Computed values

Within PBE, LaScAl₂O₆ in P-3m1 is found to have an average volume per atom of 12.1 Å³ per atom. Ge3Si3N8 in Cc (at 20 GPa) was studied in r2SCAN, where its average volume per atom equals 10.5 Å³ per atom. Within PBE, InGa₂N₃ in Cm ((100) plane strained biaxially by +1%) is found to have an a of 12.20 angstrom, a cell parameter along the b axis of 3.362 angstrom, a lattice parameter c of 8.065 angstrom, a calculated density of 6.173 g cm⁻³, an average nearest-neighbor distance of 2.007 angstrom and a minimum first-shell distance around N of 1.958 angstrom. Within GFN1-xTB (tight binding), CuPt-ordered GaAlAs2 in R3m (-0.75% uniaxial strain along [0001]) (remark: without LO-TO splitting) is found to have an ω_max(Γ) of 327 cm⁻¹. hcp Sc in P6₃/mmc was studied in r2SCAN, where its average volume per atom equals 25.0 Å³ per atom. In the lab, it shows a volume of 24.81 Å³/atom (diffraction). rutile WO₂ was studied in PBE, where its calculated density equals 10.63 g cm⁻³, its average nearest-neighbor distance equals 1.981 angstrom, its a equals 4.996 angstrom, its lattice parameter c equals 2.701 angstrom and its avg. NN distance at the W site (6 neighbors) equals 2.032 angstrom. In experiments on WO2 (P21/c), the density is 10.8 g/cm³. Within PBE, Zn₄InGaO₇ in P6₃/mmc ((0001) plane strained biaxially by +2.4%) is found to have an E_strain of 9.911 meV atom⁻¹ and a mean in-plane stress (negative in compression) of 5.192 GPa. Within PBE, Zn4SnSiO8 in F-43m is found to have a calculated density of 5.731 g cm⁻³, an average nearest-neighbor distance of 1.901 angstrom, an a of 8.534 angstrom and an avg. NN distance at the Zn site (6 neighbors) of 2.145 angstrom. Cd2SSe in R3m was studied in PBE0@PBE, where its calculated lowest direct bandgap equals 2.301 eV. HfZrS₄ in P2₁/m was studied in PBE, where its calculated E_gap equals 0.96 eV. Within PET-OMat-S (machine-learned potential), Ga₅PAs₄ in R3m ((0001) plane strained biaxially by +1.5%) is found to have an average volume per atom of 23.8 Å³ per atom. Within LDA, Tl₄AgAlH₈ in Cmmm is found to have a heat of formation of 0.27 eV/atom.